Computed values

## wurtzite-stannite copper cadmium germanium sulfide in Pmn2_1
r2SCAN, of the electrons alone, at long wavelengths results
birefringence Δn: 0.127
index of refraction (n): 2.795

## WB2Se3S in P3m1, carriers: holes
a thermal average over PBEsol's bands (fitted to HSE06's, with spin-orbit coupling) results
valence-band conductivity effective mass based on HSE06 bands: 0.606 m₀

## LaO(IO3) in Cc
r2SCAN+D4 results
volume per atom: 15.4 A^3/atom

## NaAlSnS4 in I-4
r2SCAN+rVV10 results
maximum eigenvalue of the hole effective-mass tensor: 3.73 m₀
energy separation to the next band at the valence band maximum: 0.21 eV
smallest vertical energy difference between the electron band and the next band near the CB edge: 1.40 eV
minimum VB1–VB2 splitting over states near the VBM: 0.00 eV

## Na3As in P63/mmc
r2SCAN meta-GGA results
volume per atom: 24.7 A^3/atom
experiment: volume 25.17 Å³/atom (diffraction)

## silicon diselenide (SiSe2) in I-42d
HSE06 hybrid DFT results
calculated minimum direct band gap: 3.51 eV

## samarium oxychloride (SmOCl) in R-3m, temperature: 300
Boltzmann equation in r2SCAN+rVV10 results
BTE-calculated mean phonon thermal conductivity κph at room temperature using the r²SCAN functional: 12.17 W/(m·K)
minimum principal component of κph(300 K) from the BTE at the r²SCAN level: 1.38 W/(m·K)
κL,max/κL,min (r2SCAN+vdW, 300 K): 12.7
r2SCAN+vdW average phonon linewidth-to-frequency ratio at room temperature: 1.1 %
ratio of coherence conductivity κc to total lattice thermal conductivity κL at room temperature (BTE with the r2SCAN functional): 1 %

## HoIn9 in Cmmm
r2SCAN meta-GGA results
density ρ: 7.84 g/cm^3
electronic DOS g(EF): 0.37 per eV per atom